Simulation summary

HfZrO4, (010) film, about 10 Å thick (on the ordered crystal's own axes), with Se for the outermost O / rSCAN / electron affinity (EA): 4.63 eV
SSeSn (C2, monoclinic), As(Se) (site 2 of 2), 1 in 8 / HSEsol / computed widest gap in the density of states around EF: 0.439 eV / computed ε(lowest unoccupied) − ε(highest occupied): 0.439 eV / cell spin magnetic moment: 1 Bohr magnetons / max. atomic spin moment ms: 0.294 Bohr magnetons; vs experiment: SSeSn (alloy, P-3m1): band gap 1.59 eV (nanostructure, diffuse reflectance)
Mg2Zn5O7 (R3m), neutral O vacancy (site 6 of 7), 42-atom cell, from the pure elements / PBEsol (remark: doubtful: it includes the strain energy of another functional's geometry) / ΔEf: 4.50 eV
HfMg2O6Zr (R3, rhombohedral) / r²SCAN (remark: doubtful: it includes the strain energy of another functional's geometry) / enthalpy of mixing ΔH_mix from the R-3 end members MgHfO3 and MgZrO3: 0.059 meV atom⁻¹
(100)-oriented N6Ti5Zr surface (C2/m, monoclinic), 12.8 Å film / LDA / workfunction: 3.43 eV
CoMoSi (F-43m, cubic) / PBE / density of states within about 0.2 eV of the Fermi energy: 1.261 states/eV per atom / ⟨vF⟩: 1.820 10⁵ m/s / max. atomic spin moment ms: 0.347 Bohr magnetons
(100)-oriented MoN5Ti4 surface (C2/m, monoclinic), 17.2 Å film / PET-MAD-S 1.6 (machine-learned potential) / surface energy per unit area: 2.81 J m-2
Heusler Ag2LiSn, In(Sn), 1 in 8 / PBE+rVV10L (remark: doubtful: it includes the strain energy of another functional's geometry) / energy of substitution: 0.06 eV
(001)-oriented Br3CsSr surface (Pnma, orthorhombic), 4.0 Å film / PBEsol / surface energy per unit area: 0.22 J m-2
CoNiSi4 (C2/m, monoclinic) / PBEsol / enthalpy of formation: -0.56 eV atom⁻¹
rhombohedral GeSe / rev-vdW-DF2 / volume: 23.2 A^3/atom; vs experiment: GeSe (Pnma): volume 22.91 Å³/atom (diffraction)
Si, Bi(Si), 1 in 54 / PBEsol / energy of substitution: 1.51 eV
In2Ga4PSb4As (Pm) / LDA / enthalpy of formation: -0.16 eV atom⁻¹
MgCd2ZnSe4 (I-4), neutral Mg-on-Zn antisite, 32-atom cell, from the pure elements / MACE-MPA-0 (machine-learned potential) / ΔEf: -1.08 eV
PdPtSn8 (C222, orthorhombic) / PET-OMat-S (machine-learned potential) / enthalpy of formation: -0.26 eV atom⁻¹
Mg4Na4PSb3 (Cm, monoclinic) / PBEsol / mh* (harmonic average over directions): 0.247 m0 / shear modulus (VRH average): 12.57 GPa / Hill-averaged Young's modulus: 31.39 GPa / highest Γ-point phonon frequency of the simulation cell: 312.9 cm-1 / enthalpy of mixing ΔH_mix from the P63mc end members NaMgP and NaMgSb: 18.65 meV atom⁻¹ / Poisson's ratio (Hill): 0.248
rocksalt HfN (Fm-3m, cubic), S(N), 1 in 16 / LDA / density of states within about 0.4 eV of the Fermi energy: 0.295 states/eV per atom
GaN2Sc (R-3m, rhombohedral), C(N), 1 in 14 / PBE / cell length a: 3.159 angstrom / lattice constant c: 14.92 angstrom / average distance from the dopant site to its 6 nearest neighbors: 2.209 angstrom / lattice volume change on a per-atom basis: 0.906 %
zinc-blende AlP (F-43m) / GFN1-xTB (tight binding) / longitudinal sound velocity vl (polycrystalline): 7.227 km s⁻¹ / polycrystalline shear wave velocity: 4.045 km s⁻¹ / elastic-constant Debye temperature TD: 482.1 K; vs experiment: Debye temperature 687 K (300 K)
CHf5N5Ta (P3m1, trigonal), P(C), 1 in 4 / r2SCAN+D3(BJ)-ATM (remark: doubtful: the cells may differ in a second way, such as a distortion that only some of them made, so their differences needn't come from the stated change) / density of states within about 0.4 eV of the Fermi energy: 0.264 states/eV per atom
SnGeN2 (Ima2), (010) surface, 11.5 Å film / r²SCAN / VBM depth below vacuum: 4.52 eV
GeSiTi (P2/c, monoclinic) / r²SCAN / volume: 14.9 A^3/atom
RuNiAl3 (I4mm), (100) surface, 7.6 Å film / PBE (remark: doubtful: it includes the strain energy of another functional's geometry) / surface energy per unit area: 2.27 J m-2
(110)-oriented Nb surface, 13.9 Å film / PBEsol / mean nearest-neighbour distance: 2.776 angstrom / slab thickness between the outermost nuclei: 11.38 angstrom / minimum nearest-neighbour distance: 2.753 angstrom